1. Pb4ZnSSe4 (space group No. 160): DFT (PBEsol) volume per atom 33 A^3/atom
2. RbSrAs (space group No. 129): WC volume per atom 39 A^3/atom
3. B1 PbS, (111) plane strained biaxially by +2%: DFT (r2SCAN) volume per atom 27 A^3/atom [experimental value: unstrained PbS (Fm-3m): volume = 26.15 Å³/atom (diffraction)]
4. α-cristobalite GeO2 (space group No. 92): DFT (r2SCAN) volume per atom 15 A^3/atom [experimental value: GeO2 (P42/mnm): volume = 9.20 Å³/atom (diffraction)]
5. RuAl2 (space group Fddd), -0.75% uniaxial strain along [010]: DFT (LDA) volume per atom 13 A^3/atom
6. LuSbO2 (space group No. 12): DFT (r2SCAN) volume per atom 17 A^3/atom
7. CdHgZn4Se2Te4 (space group No. 5): MACE-MPA-0 (machine-learned potential) volume per atom 30 A^3/atom
8. InAl2AsSb2 (space group No. 8): DFT (PBEsol) volume per atom 29 A^3/atom
9. Sr4CdHgP2As2 (space group No. 6): DFT (PBEsol) volume per atom 29 A^3/atom
10. ordered AlP0.5As0.5 (space group No. 26): PET-MAD-S 1.6 (machine-learned potential) volume per atom 22 A^3/atom
11. Hf2Zr3N4 (space group No. 164): SevenNet-0 (machine-learned potential) volume per atom 14 A^3/atom
12. Rb2CdF4 (space group I4/mmm), -0.8% biaxial strain in the (001) plane: DFT (PBEsol) volume per atom 19 A^3/atom
13. NbP2 (space group No. 12), (001) plane strained biaxially by +1%: hybrid DFT (HSE06) volume per atom 16 A^3/atom
14. rutile TiO2: Buckingham (force field) volume per atom 10 A^3/atom [experimental value: volume = 10.41 Å³/atom (diffraction)]
15. Cd2HgS2Te (space group No. 44): HISS volume per atom 28 A^3/atom
16. Ti2Ge (space group No. 140): DFT (r2SCAN) volume per atom 16 A^3/atom
17. ZrPtSi (space group No. 62): PET-OMAD-S (machine-learned potential) volume per atom 16 A^3/atom [experimental value: volume = 16.17 Å³/atom (295 K, diffraction)]
18. DyTi2Co2 (space group I4/mmm), +1.5% uniaxial strain along [100]: DFT (PBEsol) volume per atom 16 A^3/atom
19. Sr2ZnCd3Ga2Si2 (space group No. 5): DFT (PBEsol) volume per atom 21 A^3/atom
20. Ca2AsPS6 (space group No. 146): r²SCAN+D3(BJ) volume per atom 24 A^3/atom
21. Cs2PbI2At2 (space group No. 139), under 1.5 GPa: DFT (LDA) volume per atom 47 A^3/atom
22. Ga2Al3P5 (space group R3m): DFT (r2SCAN) volume per atom 20 A^3/atom
23. HfRu3B (space group No. 221): hybrid DFT (HSE06) volume per atom 14 A^3/atom
24. Hg2Zn2SSe3 (space group R3m): DFT (LDA) volume per atom 24 A^3/atom